Calculated properties

1. InGa2AlO6 [R3, No. 146], -2% uniaxial strain along [0001]: PBE mean transverse strain 0.435 %
2. ordered PbSe0.5Te0.5 [P4mm, No. 99], +0.5% uniaxial strain along [001]: LDA lowest optical phonon at the zone centre (negative if imaginary) -27.04 cm⁻¹
3. HfSnS4 [P2/m]: LDA (remark: doubtful: it includes the strain energy of another functional's geometry) formation energy -1.04 eV/atom
4. ordered AlAs0.5Sb0.5 [P-4m2, No. 115], -2% uniaxial strain along [110]: PBEsol volume 25.7 Å³/atom
5. ordered ZnS0.5Se0.5 [Ima2, No. 46]: Stillinger-Weber (force field) energy relative to the R3m order -0.714 meV/atom
6. Mg2Sb2Te5 [P-3m1]: PBE+D3(BJ) volume 28.8 Å³/atom
7. Ta2O5 [C2/m, No. 12], +0.8% uniaxial strain along [010]: HSE06@PBE calculated smallest direct gap 5.105 eV [expt.: unstrained Ta2O5 (Amm2): band gap 4.0 eV (powder, diffuse reflectance)]
8. Mn3Fe3Sn2 [P4mm, No. 99]: PBEsol density of states within about 0.2 eV of the Fermi level 0.706 states/eV per atom, spin polarisation near the Fermi level 14.26 %, largest spin moment on one atom 2.203 μB
9. SiO2 [Ima2, No. 46], -1.2% biaxial strain in the (001) plane: PBEsol lattice constant a 9.710 Å, lattice constant b 8.535 Å, lattice constant c 5.137 Å, density 1.875 g/cm³, mean distance to the nearest neighbour 1.613 Å, shortest distance from O to its first shell of neighbours 1.606 Å [expt.: unstrained SiO2 (amorphous, fused quartz fiber): density 2.2 g/cm³]
10. CsTlTiF6 [P3m1, No. 156]: PBEsol volume 17.8 Å³/atom
11. Co8GeSi7 [R3]: PBE formation energy -0.55 eV/atom
12. Sc2TaNbO8 [I-4, No. 82], -3% biaxial strain in the (001) plane: r2SCAN mean in-plane stress, positive in tension -15.57 GPa
13. KScHf2O6 [I-42m]: MACE-MPA-0 (machine-learned potential) lowest optical phonon at the zone centre (negative if imaginary) -220.4 cm⁻¹
14. AgAuB2C2 [P-3m1, No. 164], -3% biaxial strain in the (0001) plane, other dimensions held: vdW-DF-cx density of states within about 0.2 eV of the Fermi level 0.247 states/eV per atom
15. AlGaNAs [P1, No. 1]: r2SCAN calculated band gap 0.00 eV
16. SiGe15 [P3m1]: Tersoff (force field) volume 22.5 Å³/atom
17. MnTe [P63/mmc, No. 194], +3% biaxial strain in the (11-20) plane: HSE06 magnetic moment 0.00 μB/atom
18. Al2O3 [P3121]: PW91 (remark: doubtful) hole mass (harmonic mean over directions) 4.878 m_e
19. AuScTe2 [P-6m2, No. 187], at 2 GPa: SevenNet-l3i5 (machine-learned potential) volume 32.9 Å³/atom
20. InCN2 [P63/mmc, No. 194]: PBEsol (remark: doubtful) density of states within about 0.2 eV of the Fermi level 0.230 states/eV per atom
21. InGaAl2O6 [Cm, No. 8], +1.5% uniaxial strain along [001]: GLLB-SC (remark: doubtful) hole mass (harmonic mean over directions) 1.950 m_e
22. Sc3In2GaSe6Te3, sheet: PBEsol (remark: doubtful) electron affinity 5.28 eV
23. LiHgB12 [P6/mmm], on the lattice of LiHgC12: PBE density of states within about 0.4 eV of the Fermi level 0.364 states/eV per atom
24. ordered ZrS1.5Se0.5, two-dimensional (2D) nanosheet: rVV10 ionization potential 6.19 eV